α-H2Mg by DFT-r2SCAN -> second-order elastic constant C33 144.2 GPa, second-order elastic constant C44 41.19 GPa, Poisson's ratio from the Hill-averaged bulk and shear moduli 0.212, isotropic aggregate VP 8.490 km s⁻¹, isotropic aggregate VS 5.130 km s⁻¹, Debye characteristic temperature from elastic data 784.6 K
Cd4SeTe5Zn2 (P3m1), +1.5% biaxial strain in the (0001) plane by DFT-HSE06 (remark: without LO-TO splitting) -> highest phonon wavenumber at q = 0 (without LO–TO splitting) 214 cm^-1
Li2Ti (P6/mmm) by rSCAN -> volume per atom 16.9 Å3/atom
NaKS (P4/nmm) by DFT-r2SCAN -> formation energy -1.06 eV per atom
PS4Sc (P-1) by DFT (LDA) -> volume per atom 20.3 Å3/atom
PdRuSi (F-43m) by DFT (LDA) -> N(E) within ~0.2 eV of EF 0.685 states/eV per atom, mean carrier speed at the Fermi energy 5.189 10⁵ m/s
Cl4La4Se3Te (Fmm2) by DFT-r2SCAN (remark: doubtful: it includes the strain energy of another functional's geometry) -> ΔE_mix vs. Pmmn LaSeCl and Pmmn LaTeCl 10.82 meV/atom
NbNiTi (I4mm) by DFT-r2SCAN -> ρ0λ within the basal plane 11.87 10⁻¹⁶ Ω m², c-axis resistivity–mean free path product 14.03 10⁻¹⁶ Ω m²
Hf2MnV3 (R-3m) by SCAN -> formation energy -0.10 eV per atom
AlCoRu (Cmcm), +0.8% biaxial strain in the (001) plane by HSE12 -> calculated band-gap energy 0.00 eV
alpha-PdTi, +1.12% shear strain between [001] and [100] by DFT-HSE06 (remark: without LO-TO splitting) -> highest phonon wavenumber at q = 0 (without LO–TO splitting) 246 cm^-1
ordered Cd0.2Zn0.8O (R3m) by DFT-r2SCAN -> calculated Eg (direct) 0.591 eV
Ag2BGaO4 (I-4), +1.5% biaxial strain in the (001) plane, other dimensions held by DFT-PBEsol -> softest optical mode frequency at q = 0 (negative if unstable) 58.35 cm^-1
Al2BGaN4 (I-4), at 8 GPa by MS1 -> calculated Eg (direct) 3.650 eV
MoNi2Ru (Pmm2) by DFT-r2SCAN -> room-temperature resistivity 26.0 μΩ·cm
LaOsSi3 (I4mm), -2% biaxial strain in the (001) plane by DFT-r2SCAN -> lattice parameter along the a axis 4.197 angstrom, c lattice constant 10.15 angstrom, mass density 7.677 g cm⁻³, average nearest-neighbor distance 2.508 angstrom, shortest Os–X distance (X in the first shell) 2.366 angstrom, maximum first-shell Os–neighbour separation r_max 2.374 angstrom
zincblende CdTe, +1.6% uniaxial strain along [110] by DFT-PBEsol -> softest optical mode frequency at q = 0 (negative if unstable) 139.5 cm^-1
CaMg2N2 (P-3m1), -0.75% uniaxial strain along [0001] by DFT-r2SCAN -> mean transverse normal strain 0.143 %
Cr2Ga (I4/mmm) by DFT-PBEsol -> softest optical mode frequency at q = 0 (negative if unstable) 206.7 cm^-1
TiSi2C3 (P3m1), at 20 GPa by PBEsol on HSE06 bands + spin-orbit coupling (remark: doubtful) -> hole mobility perpendicular to the c axis at room temperature 226.8 cm²/Vs
CuMo4RuW2 (Pmmm) by DFT-PBEsol -> volume per atom 14.8 Å3/atom
ordered PtS0.5Se1.25Te0.25 (P3m1) by DFT (LDA) -> calculated band-gap energy 0.00 eV
ordered Mo0.5W0.5O3 (P-1) by DFT-r2SCAN -> volume per atom 13.2 Å3/atom
GeNi2 (P63/mmc), +2% biaxial strain in the (0001) plane, other dimensions held by MS-PBEl -> N(E) within ~0.2 eV of EF 0.620 states/eV per atom, strain energy per atom 15.19 meV/atom, average in-plane stress (tensile positive) 9.453 GPa
Mg7ZnSn4 (P-43m) by DFT-HSE06 -> Poisson's ratio from the Hill-averaged bulk and shear moduli 0.237, isotropic aggregate VP 4.652 km s⁻¹, isotropic aggregate VS 2.730 km s⁻¹, Debye characteristic temperature from elastic data 306.7 K
CrLaSi2 (Cmcm) by DFT-r2SCAN (remark: not the ground state; without LO-TO splitting) -> highest phonon wavenumber at q = 0 (without LO–TO splitting) 370 cm^-1
ordered MgNi2As0.5P1.5 (Amm2) by DFT-PBEsol (remark: doubtful: the cell and its end members may not have kept one structure) -> ΔE_mix vs. I4/mmm MgNi2P2 and I4/mmm MgNi2As2 4.390 meV/atom
LiCo2Si (Fm-3m) by HISS -> softest optical mode frequency at q = 0 (negative if unstable) 318.0 cm^-1
As3Be4Rb (P4/mmm) by DFT-r2SCAN -> effective mass of electrons 0.38 m_0
AgCNS (R3m), +1.5% uniaxial strain along [1-100], other dimensions held by DFT-r2SCAN (remark: without LO-TO splitting) -> highest phonon wavenumber at q = 0 (without LO–TO splitting) 2202 cm^-1 [expt.: unstrained AgCNS (C2/c): highest zone-centre phonon = 2150 cm⁻¹ (powder, Raman)]
Ge2LaNbO6 (R3) by DFT-r2SCAN (remark: doubtful) -> effective mass of electrons 2.97 m_0
CoGe4Mn2NiY2 (C222) by DFT-PBEsol -> isotropic aggregate VP 5.187 km s⁻¹, isotropic aggregate VS 2.831 km s⁻¹, Debye characteristic temperature from elastic data 373.6 K